At the PET-OMAD-S (machine-learned potential) level, Pt$_{3}$Zn$_{3}$Ge$_{2}$ in #160 (remark: without LO-TO splitting) shows an ω$_{max}$(Γ) of 238 cm-1.

According to LDA, RbCdScN$_{2}$ in #115 (remark: without LO-TO splitting) has an ω$_{max}$(Γ) of 534 cm-1.

At the PET-OMat-S (machine-learned potential) level, YInAlN$_{3}$ in #38 (remark: without LO-TO splitting) shows an ω$_{max}$(Γ) of 634 cm-1.

According to MACE-MPA-0 (machine-learned potential), CuNb$_{2}$MoCo$_{8}$ in #115 (remark: without LO-TO splitting) has an ω$_{max}$(Γ) of 308 cm-1.

According to PBEsol, Li$_{8}$TiO$_{6}$ in #148 (remark: without LO-TO splitting) has an ω$_{max}$(Γ) of 656 cm-1.

According to PET-OMAD-S (machine-learned potential), Ga2Al3N4As in R3m (remark: without LO-TO splitting) has an ω$_{max}$(Γ) of 753 cm-1.

According to rev-vdW-DF2, α-molybdenum(IV) telluride (ε_[11-20] = -1%, uniaxial) (remark: without LO-TO splitting) has an ω$_{max}$(Γ) of 285 cm-1. Measurements on unstrained MoTe2 (P63/mmc) find a highest zone-centre phonon of 290 cm⁻¹ (micro-Raman).

According to PET-OMAD-S (machine-learned potential), WMo$_{3}$N$_{4}$ in #187 (remark: without LO-TO splitting) has an ω$_{max}$(Γ) of 639 cm-1.

According to SevenNet-l3i5 (machine-learned potential), BeAu4O6 in R-3m (remark: without LO-TO splitting) has an ω$_{max}$(Γ) of 548 cm-1.

At the r2SCAN level, LiCa$_{3}$MgB$_{3}$N$_{6}$ in #166 (biaxially strained by +3.6% in the (0001) plane) (remark: without LO-TO splitting) shows an ω$_{max}$(Γ) of 1748 cm-1.

According to GFN1-xTB (tight binding), NiAs-type AlP in P63/mmc (-0.5% biaxial strain in the (0001) plane) (remark: without LO-TO splitting) has an ω$_{max}$(Γ) of 271 cm-1.

At the PET-OMat-S+D3(BJ) (machine-learned potential) level, Mg3As2 in Pn-3m (remark: without LO-TO splitting) shows an ω$_{max}$(Γ) of 360 cm-1.

At the PBE level, CdPbS$_{2}$ in #115 (using the CdHgS$_{2}$ cell parameters) (remark: without LO-TO splitting) shows an ω$_{max}$(Γ) of 299 cm-1.

At the PET-MAD-S 1.6 (machine-learned potential) level, In$_{2}$B$_{5}$AlN$_{8}$ in #156 (remark: without LO-TO splitting) shows an ω$_{max}$(Γ) of 1221 cm-1.

According to PBEsol, InGaPAs in #115 (biaxially strained by +1.5% in the (001) plane) (remark: without LO-TO splitting) has an ω$_{max}$(Γ) of 330 cm-1.

At the MACE-MPA-0 (machine-learned potential) level, MgZn$_{4}$O$_{5}$ in #8 (remark: without LO-TO splitting) shows an ω$_{max}$(Γ) of 533 cm-1.